Computed values

compound	space group	case	expt.	method	remark	result
Na2CdSTe	P3m1	-	-	r2SCAN	-	unit cell dimension a 4.594 Å; c lattice constant 7.213 Å
Ti6N2O	P-31m	bismuth substitutional on titanium, dopant: Bi, 5.56%	-	r2SCAN	-	unit cell dimension a 5.186 Å; c lattice constant 4.897 Å; mean dopant–neighbour distance over the 3 closest atoms 2.604 Å; change in cell volume per atom 3.401 %
In7PAs6	P1	-	-	r2SCAN	-	unit cell dimension a 4.301 Å; unit-cell edge length b 7.444 Å; c lattice constant 12.88 Å
ZnCd2SeTe2	Cm	-	-	r2SCAN	-	unit cell dimension a 7.637 Å; unit-cell edge length b 13.37 Å; c lattice constant 7.194 Å
Mo3TaS7Te	P3m1	phosphorus substitutional on sulfur (site 1 of 7), 1-in-28 replacement	-	r2SCAN+D3(BJ)	-	unit cell dimension a 3.255 Å; c lattice constant 24.86 Å; mean dopant–neighbour distance over the 3 closest atoms 2.449 Å; change in cell volume per atom 0.033 %
PdCaBN	P4/nmm	-	a = 3.774, c = 7.609 Å (tetragonal)	r2SCAN	-	unit cell dimension a 3.766 Å; c lattice constant 7.591 Å; ρ_calc 5.285 g/cm³; average nearest-neighbour interatomic distance 1.842 Å; smallest interatomic separation 1.362 Å
B3 beryllium sulphide	-	-	a = 4.865 Å (sphalerite, 298 K)	r2SCAN	-	unit cell dimension a 4.873 Å
La2Pd5Ge2	P4/mmm	-	-	r2SCAN	-	unit cell dimension a 4.377 Å; c lattice constant 8.999 Å
MgBaNa2P2O8	P-3	sulfur substitutional on oxygen (5-fold site), 1-in-24 replacement	-	r2SCAN	-	unit cell dimension a 5.323 Å; c lattice constant 7.098 Å; mean dopant–nearest-neighbour distance 1.992 Å; change in cell volume per atom 2.793 %
hexagonal pentatitanium trisilicide	-	carbon substitutional on silicon, dopant: C, 8.33%	-	r2SCAN	-	unit cell dimension a 7.384 Å; c lattice constant 5.089 Å; mean dopant–neighbour distance over the 11 closest atoms 2.637 Å; change in cell volume per atom -2.258 %
Pb4SSe3	P-1	antimony substitutional on sulfur, 1-in-4 replacement	-	r2SCAN	-	unit cell dimension a 4.341 Å; unit-cell edge length b 7.531 Å; c lattice constant 7.535 Å; mean dopant–neighbour distance over the 6 closest atoms 3.104 Å; change in cell volume per atom 1.040 %
Sc2In3GaN6	P3m1	Hg substituting for In (site 1 of 3), 1 in 9	-	r2SCAN	-	unit cell dimension a 3.234 Å; c lattice constant 15.68 Å; mean dopant–neighbour distance over the 6 closest atoms 2.427 Å; change in cell volume per atom 0.878 %
Al6Cu2IrRu3	P4mm	-	-	r2SCAN	-	unit cell dimension a 2.997 Å; c lattice constant 17.62 Å
Fe3MnN4	I-42m	chromium substitutional on manganese, 1-in-4 replacement	-	r2SCAN	doubtful: the cells may be in different spin or electronic states, so their differences needn't come from the stated change	unit cell dimension a 4.253 Å; c lattice constant 8.465 Å; mean dopant–neighbour distance over the 4 closest atoms 1.879 Å; change in cell volume per atom 3.047 %
delafossite CuGaO2	R-3m	Pd substituting for Cu, 7.69% Pd	-	r2SCAN	-	unit cell dimension a 2.963 Å; c lattice constant 17.25 Å; mean dopant–neighbour distance over the 2 closest atoms 2.011 Å; change in cell volume per atom 0.406 %
HfPd5In4	P4/mmm	-	-	r2SCAN	-	unit cell dimension a 3.329 Å; c lattice constant 15.99 Å; ρ_calc 10.97 g/cm³; average nearest-neighbour interatomic distance 2.823 Å; smallest interatomic separation 2.784 Å
NbHf3Sc2N6	C2/m	carbon substitutional on nitrogen (site 1 of 2), 1-in-18 replacement	-	r2SCAN	-	unit cell dimension a 5.519 Å; unit-cell edge length b 9.574 Å; c lattice constant 5.496 Å; mean dopant–neighbour distance over the 6 closest atoms 2.229 Å; change in cell volume per atom 0.447 %
TiV5Mo2	I4/mmm	-	-	r2SCAN	-	unit cell dimension a 6.102 Å; c lattice constant 6.107 Å; ρ_calc 7.223 g/cm³; average nearest-neighbour interatomic distance 2.643 Å; mean Mo–neighbor distance (8 nearest neighbors) 2.643 Å
TaWSe3Te	Imm2	-	-	r2SCAN+rVV10	-	unit cell dimension a 3.434 Å; unit-cell edge length b 26.84 Å; c lattice constant 5.940 Å
ZrAgPO5	C2/c	arsenic substitutional on phosphorus, 1-in-4 replacement	-	HSE06	-	unit cell dimension a 7.274 Å; unit-cell edge length b 8.779 Å; c lattice constant 7.682 Å; mean dopant–neighbour distance over the 4 closest atoms 1.681 Å; change in cell volume per atom 1.453 %
Si2GeN4	P21/m	-	-	r2SCAN	-	unit cell dimension a 7.726 Å; unit-cell edge length b 2.960 Å; c lattice constant 7.762 Å
Zr3Fe2Cu	P4/mmm	-	-	r2SCAN	-	unit cell dimension a 3.154 Å; c lattice constant 9.799 Å; ρ_calc 7.648 g/cm³; average nearest-neighbour interatomic distance 2.751 Å; smallest interatomic separation 2.737 Å
RbPO3	P21/c	-	a = 6.479 Å (printed as c of the P21/n cell, on the paper's own axes)	HSE06	-	unit cell dimension a 6.580 Å; unit-cell edge length b 4.275 Å; c lattice constant 13.32 Å; ρ_calc 3.187 g/cm³; average nearest-neighbour interatomic distance 1.800 Å; interaxial angle β in the conventional cell 113.8 deg
Mo5Ti3	Im-3m	-	-	r2SCAN	-	unit cell dimension a 6.302 Å; ρ_calc 8.271 g/cm³; average nearest-neighbour interatomic distance 2.729 Å; mean Ti–neighbor distance (8 nearest neighbors) 2.729 Å
chalcopyrite copper aluminium diselenide	-	boron substitutional on aluminum, 1-in-8 replacement	-	r2SCAN	-	unit cell dimension a 5.551 Å; c lattice constant 10.90 Å; mean dopant–neighbour distance over the 4 closest atoms 2.120 Å; change in cell volume per atom -2.880 %
Au2YMg	P63/mmc	lead substitutional on magnesium, 1-in-8 replacement	-	r2SCAN	-	unit cell dimension a 4.669 Å; c lattice constant 9.014 Å; mean dopant–neighbour distance over the 6 closest atoms 2.942 Å; change in cell volume per atom 1.115 %
eldfellite (FeNaS2O8)	-	cobalt substitutional on iron, 1-in-4 replacement	-	r2SCAN	not the ground state	unit cell dimension a 8.001 Å; unit-cell edge length b 5.199 Å; c lattice constant 7.067 Å; mean dopant–neighbour distance over the 6 closest atoms 1.992 Å; change in cell volume per atom -0.502 %
Ga2ZnMgSr	I-4m2	germanium substitutional on gallium, 1-in-10 replacement	-	r2SCAN	-	unit cell dimension a 4.397 Å; c lattice constant 11.30 Å; mean dopant–neighbour distance over the 5 closest atoms 2.677 Å; change in cell volume per atom -0.294 %
Co4Pt2Cu	R-3m	-	-	PBEsol	-	unit cell dimension a 2.609 Å; c lattice constant 43.59 Å; ρ_calc 13.37 g/cm³; average nearest-neighbour interatomic distance 2.503 Å; smallest interatomic separation 2.402 Å
Al2Fe3Si3	P-1	selenium substitutional on silicon (11-fold site), 1-in-12 replacement	-	r2SCAN	-	unit cell dimension a 4.587 Å; unit-cell edge length b 6.332 Å; c lattice constant 7.467 Å; mean dopant–neighbour distance over the 11 closest atoms 2.565 Å; change in cell volume per atom 1.932 %
Sc10Ge4N3	I4/mmm	-	-	r2SCAN	-	unit cell dimension a 4.312 Å; c lattice constant 31.48 Å
CoRuMoSi3	R3m	-	-	r2SCAN	-	unit cell dimension a 3.889 Å; c lattice constant 39.78 Å